DFT results

TaNbMo3 (Cm), uniaxially strained by +2% along [010] / PET-MAD-S 1.6 (machine-learned potential) / average volume per atom 16.7 Å³/atom
ordered Sn0.5Ge0.5O2 (I-4) / DFT-r2SCAN / average volume per atom 18.7 Å³/atom
SiWO5 (Pmmm), 8 GPa / DFT-r2SCAN / average volume per atom 11.2 Å³/atom
AuInO2 (R-3m) / r²SCAN+rVV10 / average volume per atom 14.7 Å³/atom
In2NAs (P3m1), (0001) in-plane biaxial strain of -0.75% / DFT-PBE / average volume per atom 22.0 Å³/atom
LiIn (Pm-3m) / revPBE+D3(BJ) / average volume per atom 18.0 Å³/atom; vs measured: LiIn (Fd-3m): volume = 19.53 Å³/atom (diffraction)
AlGe2TaO6 (Fm-3m) / SevenNet-l3i5 (machine-learned potential) / average volume per atom 11.5 Å³/atom
Zn3InGaO6 (R3m), +1.2% uniaxial strain along [1-100] / DFT-PBEsol / average volume per atom 11.8 Å³/atom
BiTaC2 (P3m1) / DFT (LDA) / average volume per atom 17.0 Å³/atom
ordered Cd0.5Hg0.5Br2 (P-4m2) / PBE+D3 / average volume per atom 33.9 Å³/atom
Zr3Hg (Pm-3n) / MACE-MPA-0 (machine-learned potential) / average volume per atom 21.3 Å³/atom; vs measured: volume = 21.48 Å³/atom (diffraction)
ordered Ge0.5Sn0.5S0.5Te0.5 (P4/mmm) / DFT-r2SCAN / average volume per atom 25.9 Å³/atom